{"formula": "ZrWC", "sg": "Pm", "xc": "DFT-PBEsol", "mean atomic volume [Å^3/atom]": 13.1}
{"formula": "NaMnAs", "sg": "P4/nmm", "xc": "DFT-PBEsol", "mean atomic volume [Å^3/atom]": 19.0, "measured": "volume 20.87 Å³/atom (diffraction)"}
{"formula": "Pt₃NiGe₂Si₂", "sg": "Pm", "xc": "DFT-PBEsol", "mean atomic volume [Å^3/atom]": 14.8}
{"formula": "AuAg₂Sn₃", "sg": "Fmm2", "case": "-3% uniaxial strain along [100]", "xc": "MS2", "mean atomic volume [Å^3/atom]": 20.8}
{"formula": "GaAlSe₃", "sg": "C2/m", "xc": "DFT-PBE", "mean atomic volume [Å^3/atom]": 23.1}
{"formula": "Li₂NiW₂O₈", "sg": "P1̄", "xc": "PET-OMat-S (machine-learned potential)", "mean atomic volume [Å^3/atom]": 10.8, "measured": "volume 10.34 Å³/atom (diffraction)"}
{"formula": "TiMo2", "sg": "I4/mmm", "xc": "DFT-PBE", "mean atomic volume [Å^3/atom]": 15.9}
{"formula": "B₂Nb₂SO₇", "sg": "Cm", "case": "-1% biaxial strain in the (010) plane", "xc": "DFT-PBEsol", "mean atomic volume [Å^3/atom]": 9.8}
{"formula": "MnFe₂", "sg": "Cmmm", "case": "+1.5% biaxial strain in the (001) plane", "xc": "MEAM (force field)", "mean atomic volume [Å^3/atom]": 12.1}
{"formula": "Be (beryllium)", "sg": "P6₃/mmc", "xc": "PET-OMAD-S (machine-learned potential)", "mean atomic volume [Å^3/atom]": 7.8, "measured": "volume 8.11 Å³/atom (diffraction)"}
{"formula": "ScCdInO₄", "sg": "R3m", "xc": "SevenNet-0 (machine-learned potential)", "mean atomic volume [Å^3/atom]": 14.2}
{"formula": "BaSrZr₂O₆", "sg": "P4/mmm", "xc": "PET-OMat-S (machine-learned potential)", "mean atomic volume [Å^3/atom]": 14.9}